According to SCAN, nitrogen incorporated on the oxygen sublattice (NO) (next to 2 Sc and 1 Ta) in ordered ScTa0.5Nb0.5O4 in Immm, no. 71 (x_N = 12.5%) has a calculated largest energy gap near the Fermi level of 0.512 eV and a calculated HOMO-LUMO gap of 0.512 eV.
At the DD-RSH-CAM level, a neutral Xe interstitial in rock-salt KBr in Fm-3m (54-atom cell) shows a calculated largest energy gap near the Fermi level of 6.767 eV and a calculated HOMO-LUMO gap of 6.767 eV. In the lab, undoped KBr (NaCl structure, Fm-3m) shows a band gap of 7.5 eV (approximate value).
At the DFT (PBEsol) level, silver incorporated on the magnesium sublattice (AgMg) (site 2 of 6) in ordered Mg0.75Zn0.25O in R3m, no. 160 (x_Ag = 16.7%) shows a calculated largest energy gap near the Fermi level of 1.226 eV and a calculated HOMO-LUMO gap of 0.146 eV.
At the HSE06 hybrid DFT level, tin incorporated on the indium sublattice (SnIn) in InPO4 in I41/amd, no. 141 (on 1 of 6 sublattice sites) shows a calculated largest energy gap near the Fermi level of 2.796 eV and a calculated HOMO-LUMO gap of 0.000 eV. As measured, undoped InPO4 (orthorhombic, Cmcm) has a band gap of 4.5 eV.
At the r²SCAN+rVV10 level, neutral potassium on the barium site (KBa) in KBa2O6I in R-3, no. 148 (30-site supercell) shows a calculated largest energy gap near the Fermi level of 3.653 eV and a calculated HOMO-LUMO gap of 0.000 eV.
According to r2SCAN meta-GGA, silver incorporated on the mercury sublattice (AgHg) in Cd2HgS3 in Cc, no. 9 (on 1 of 6 sublattice sites) has a calculated largest energy gap near the Fermi level of 0.907 eV and a calculated HOMO-LUMO gap of 0.000 eV.
At the r2SCAN meta-GGA level, neutral arsenic on the gallium site (AsGa) in RaGaAs in P3m1, no. 156 (27-site supercell) shows a calculated largest energy gap near the Fermi level of 0.365 eV and a calculated HOMO-LUMO gap of 0.365 eV.
At the DD-RSH-CAM level, Lu2SiO5 in P21/c, no. 14 shows a calculated largest energy gap near the Fermi level of 8.120 eV and a calculated HOMO-LUMO gap of 8.120 eV. As measured, Lu2SiO5 (C2/c) has an optical gap of 6.6 eV (8 K).